HSE06 on r2SCAN geometries gives an O atom (bonded to 2 Ga and 2 Zn; 3.07 Å from the defect) at interstitial H (charge -1; as H on metal; nearest metals Ga at 1.6 Å, Zn at 1.8 Å, Ga at 2.9 Å, Ga at 3.2 Å and Zn at 3.2 Å) in a-Ga-Zn-O (cation ratio Ga:Zn = 2:1) (remark: such values missed their lab check; a learned potential made the glass; usually not the lowest form at this charge; includes a lasting rearrangement of the glass) a ¹⁷O quadrupolar coupling constant C_Q of 3.30 MHz. transition-state theory on HSE06-D3(BJ) on r2SCAN+rVV10 geometries gives one Ar atom on free-standing monolayer h-BN with a single B vacancy (remark: not checked against measurements; rough, by a factor of ten or more; no tunnelling) a decadic logarithm of the sheet penetration rate (s⁻¹ per opening, from free gas at 1 bar, 25 °C) of -87.1 and a decadic logarithm of the sheet penetration rate (s⁻¹ per opening, from free gas at 1 bar, 400 °C) of -35.4. RPBE//r2SCAN+rVV10 predicts that the reaction Zr(HCOO)2* + 2 F* → Zr vacancy + ZrF2(HCOO)2(g) at a top Zr atom (originally bonded to already come out onto the surface, 6.4 Å from its site, and has 6 F) on fluorinated monoclinic ZrO2(-111) surface at a F coverage of 18.0 nm⁻² (surface: rebuilt, cell area: 1.33 nm²) (remark: not checked against measurements; includes a rearrangement of the surface; the surface has many rebuilt forms, and lower ones may exist; the surface is metastable, as it has a lower form) has a desorption energy (E_des) of the etch product of 0.22 eV. DFT (LDA) gives perovskite SrTiO3:Ba (3 Ba_Sr per 4 f.u.) (lowest arrangement found, (001) film at -2% biaxial strain, space group P4mm, pseudocubic axes a ≤ b) (remark: the same calculation in PBEsol on the r2SCAN+rVV10 structure missed its lab check; for one orientation of the dopants) an ion-clamped dielectric constant in the a direction of 6.41, a bb component of the electronic dielectric tensor of 6.41 and an optical permittivity ε∞ along c of 5.67. PBE0-D3(BJ) on r2SCAN+rVV10 geometries gives the reaction Si-N + HF → Si-F + H-N of one molecule with one Si-N bond in Si3N4 in the amorphous state (attack at the Si of one SiN4 unit, 1.66 Å bond picked for low final-state energy, leaving N shared by 2 Si with a bridging angle of 113°) (remark: a learned potential made the glass) a calculated Eg (Γ point, unreacted cell without the molecule) of 4.89 eV. DFT (r2SCAN) gives LiPd in P-6m2 a lattice parameter a of 2.772 Å and a unit-cell parameter c of 4.125 Å. Measurements on it find a = 2.767, c = 4.149 Å (diffraction). HISS gives Si dangling bond back-bonded to two Si and one O near the Al2O3/Si(001) interface (in the silicon, 0.6 Å away from interface 1 with Al2O3, top (001) face) (remark: one site in one model; shallow levels aren't counted) a stable defect charge at EF − EV = 0, with EV that of Si of 1 e and a q(EF = EC), Si of -1 e. r2SCAN-D4//ωB97X-D3(BJ) gives the gas-phase dissociative ionization e⁻ + ReBr5 → ReBr4⁺ + Br + 2 e⁻ (remark: not checked against measurements) a thermochemical threshold at 0 K of 9.82 eV. r2SCAN+rVV10 gives tetragonal P42/nmc Hf0.5Zr0.5O2 with In and Ta substituting 12.5% and 12.5% of the cations, respectively (zero pressure, one Hf12Zr12In4Ta4O64 SQS) a volume per cation of 33.60 Å^3. r2SCAN molecular dynamics gives the recoil ejection of Al from the surface of bare α-Al2O3(0001) (outermost surface Al, 3-fold coordinated to O, one run after a 16.96 eV kick straight out along the normal, lateral cell area 1.37 nm², 0 K) a spin moment inside the atomic spheres of the aluminum at 51.98 fs of 0.00 μB and a spin moment inside the atomic spheres of the aluminum at 63.35 fs of 0.01 μB. ωB97M-V//ωB97X-D3(BJ) gives gaseous MoCl4(NEt2) (name: tetrachloro(diethylamido)molybdenum) a molybdenum 4d content of the orbital containing the added electron in the relaxed negative ion of 69 %, a chlorine 3p content of the orbital containing the added electron in the relaxed negative ion of 28 % and a r_rms of the extra electron's orbital in the relaxed anion of 1.6 Å. DFT (LDA) predicts that (Li, Sc)-codoped w-ZnO with Li on 8.33% and Sc on 8.33% of cation sites (cell and ions relaxed to zero stress, one Zn40Li4Sc4O48 SQS cell, single ferroelectric domain) (remark: not checked against measurements) has a stiffness matrix element C11 of 198 GPa, a stiffness matrix element C12 of 124 GPa, a stiffness matrix element C13 of 104 GPa, a stiffness matrix element C33 of 167 GPa and a stiffness matrix element C44 of 37 GPa. RPBE//rev-vdW-DF2 gives RhOCp adsorbed on Rh(111) (remark: the same calculation in rev-vdW-DF2 missed its lab check) a formation energy w.r.t. Rh(s) + CH4(g) + H2O(g) + H2(g) of 7.18 eV. transition-state theory on optB88-vdW//r2SCAN+rVV10 gives the reaction [C6H13S]* + Mo(CO)6 → [C6H13S]Mo(CO)5* + CO at a full inhibitor layer of hexanethiol (bound by HexSH → C6H13S* + ½ H2; 6.1 per nm²), less one molecule per cell, on bare tungsten(110) (1.48 nm² surface unit cell, gas-phase pressure of 10 Pa) (remark: not checked against measurements; a lower path may exist; from a constrained structure, not a true saddle; other bonds change too; the reference layer relaxed to a lower form; the top may be a constrained point on the way into the layer; with estimated vibrations) a lg(r_net / s⁻¹) per site, competing pathways excluded, T = 150 °C of -34.3, a lg(r_net / s⁻¹) per site, competing pathways excluded, T = 250 °C of -27.9 and a lg(r_net / s⁻¹) per site, competing pathways excluded, T = 350 °C of -23.5. rev-vdW-DF2 predicts that atomic H adsorbed on Al/Ni-terminated NiAl(110) precovered with 4.3 CN per nm² (0.94 nm² of surface per periodic cell) (remark: the search may have missed a lower arrangement of the layer) has a shortest interfacial H–Ni bond, adsorbate H to surface Ni of 1.69 Å and a shortest interfacial H–Al bond, adsorbate H to surface Al of 1.94 Å. RPBE predicts that GaAs (gallium monoarsenide) in F-43m (stretched along [111] with all other stress components relaxed to a constant 2 GPa hydrostatic tension, stress and strain in excess of their hydrostatic values) has a true tensile stress at 13.8% strain of 7.16 GPa and a true tensile stress at 15% strain of 6.86 GPa. r2SCAN+rVV10 predicts that a surface O atom (bonded to 2 Si, and to La of the adsorbate; 1.7 Å below the adsorbate-free surface's top heavy atom) beside the adsorbed product of the step La-O-H* + Hf(NMe2)4 → La-O-Hf(NMe2)3* + HNMe2 (earlier: LaCp3 binds at O-H and loses Cp as CpH, then H2O replaces the grafted group's Cp with OH, releasing CpH (twice)) on α-cristobalite SiO2 (101) with silanol number αOH = 4.9 nm⁻² (single silanols) (surface coverage 0.61 nm⁻²) (remark: the product may have lower forms) has a d_min(O–Si) of 1.63 Å, a maximum O–Si bond length of 1.64 Å and a bond length between surface O and adsorbate La of 2.78 Å. RPBE on r2SCAN geometries predicts that Ni in solid solution in Ta (elemental tantalum) in Im-3m (remark: the same calculation in r2SCAN missed its lab check) has an equilibrium Ea for interstitial diffusion, from the ground-state site of 2.50 eV. ωB97X-D3(BJ) predicts that the vapor-phase conversion of SiCl(CH3)3 and AlCl3 into SiCl2(CH3)2 and Al(CH3)Cl2 by exchange of ligands has a Si-Cl distance (new bond, first product) of 2.06 Å, a Mayer bond order (MBO) of the newly formed Si–Cl bond in the first product of 1.15, a Si Hirshfeld charge (first product) of 0.38 e, an Al-C distance (new bond, second product) of 1.93 Å, a Mayer bond order of the new Al-C bond in the second product of 1.13 and a net charge on Al in the second product from Hirshfeld population analysis of 0.56 e. r2SCAN ΔSCF predicts that an In atom (neighbours O at 2.03, 2.08, 2.20 and 2.36 Å; H at 1.86 Å; nearest metal In at 3.09 Å; 1.86 Å from the defect) at an O vacancy holding two H (charge +2; as one H on metal and a hydroxyl; the missing O was bonded to 2 In and 2 Zn; nearest metals In at 2.0 Å, Zn at 2.2 Å, In at 2.4 Å, Zn at 2.7 Å and Zn at 3.1 Å) in a-In–Ga–Zn–O with cation ratio In:Ga:Zn = 3:1:1 (remark: not checked against measurements; a learned potential made the glass; without the cell's charged background, about 0.2 eV higher per unit of positive charge) has an In 3d core-level binding energy shift relative to the In average in the defect-free film of 0.51 eV. DFT (r2SCAN) gives pyrite-type rhodium diselenide (structure optimized with r2SCAN) a vF (Fermi-surface average) of 4.16 ×10⁵ m/s. HSE06 (partly with r2SCAN force constants) + T-matrix and Boltzmann transport predicts that interstitial H in BN in F-43m (neutral, 1 unpaired electron, 1e20 defects/cm³) (remark: the same calculation in r2SCAN missed its lab check; leaves out scattering by the defect's spin or reorientation; from a small supercell, whose images affect the defect strongly) has a κL (300 K, massless defect, IFC perturbation only) of 582 W m⁻¹ K⁻¹. r2SCAN+rVV10 predicts that one H2 molecule in amorphous Al2SiO5 (at one cell's bottleneck, in a ring of 3 Al, 3 Si and 6 O atoms, centred 1.74 Å from the nearest atom of the undisturbed glass, closest contact H to O 2.06 Å, at the transition state) (remark: a learned potential made the glass) has a harmonic vibrational frequency of the guest's highest mode with the glass atoms frozen of 4390 cm^-1, a 2nd highest harmonic eigenfrequency of the guest with the glass immobilised of 960 cm^-1, a 3rd highest harmonic frequency of the guest (host atoms fixed) of 790 cm^-1, a 4th highest harmonic frequency from the guest-only partial Hessian of 630 cm^-1 and a 5th highest harmonic frequency from the guest-only partial Hessian of 230 cm^-1. RPBE//rev-vdW-DF2 gives formation of cyclo[C(CCH)CCHCHCH]* and H* from cyclo[C(CCH)CHCHCHCH]* on the IrAl(110) facet with Al/Ir termination a reaction barrier measured from the adsorbed reactant of 0.50 eV.